Crystal & Space group & Case & Functional & Remark & Result & measured \\
\hline
Cs2AgInCl6 double perovskite & Fm-3m & - & PBEsol & doubtful & hole mass (harmonic mean over directions) 0.617 m_e & - \\
ordered AlSe0.75S0.25 & P3m1 & -1% (0001) biaxial strain & PBE+D3(BJ) & without LO-TO splitting & highest zone-center phonon frequency 478 cm⁻¹ & - \\
ordered Ta0.5Nb0.5Co3 & P4/mmm & -0.8% (001) biaxial strain & PBEsol & - & strain normal to the (001) plane 0.749 % & - \\
FeSbTe4 & P2/m & +5.4% shear strain between [010] and [001] & rev-vdW-DF2 & - & calculated band gap 0.00 eV & - \\
In2O3 & P-4m2 & - & PBEsol & - & lowest optical phonon at the zone centre (negative if imaginary) -75.18 cm⁻¹ & - \\
CuGaSe2 & P3m1 & - & PET-OMat-S (machine-learned potential) & - & volume 22.9 Å³ per atom & CuGaSe2 (I-42d): volume 21.76 Å³/atom (293 K, diffraction) \\
CdZn5S6 & P3m1 & - & PBEsol & - & volume 20.1 Å³ per atom & - \\
PtAgIr3 & R3m & - & PBE & - & calculated band gap 0.00 eV & - \\
BN & - & 2D sheet, in-plane ε_xx = ε_yy = +2.25% & GFN1-xTB (tight binding) & - & lowest optical phonon at the zone centre (negative if imaginary) 711.3 cm⁻¹ & - \\
Ga2AsBi & P-4m2 & P = 1 GPa & LDA & - & density of states within about 0.2 eV of the Fermi level 0.396 states/eV per atom; mean Fermi velocity 10.52 10⁵ m/s & - \\
TaWS3Se & - & sheet, -2% uniaxial strain in its plane, at right angles to a shortest lattice vector & PBE & - & density of states within about 0.2 eV of the Fermi level 0.505 states/eV per atom; energy relative to the unstrained cell 4.793 meV/atom; uniaxial stress, positive in tension -2.302 N/m & - \\
rutile (TiO2) & - & +1.2% axial strain in the [001] direction & PBE & - & lattice constant a 4.627 Å; lattice constant c 3.003 Å; density 4.124 g/cm³; mean distance to the nearest neighbour 1.970 Å; shortest distance from O to its first shell of neighbours 1.970 Å; longest distance from O to its first shell of neighbours 1.997 Å & unstrained TiO2 (rutile, P42/mnm): a = 4.593 Å, density 4.26 g/cm³ (white pigment) \\